formula	case	functional	calculated band gap [eV]	experimental value
tetragonal GeO₂	(001)-plane biaxial strain: +3%	HSE03	3.05	unstrained GeO2 (rutile, P42/mnm): band gap = 4.68 eV (10 K, optical absorption)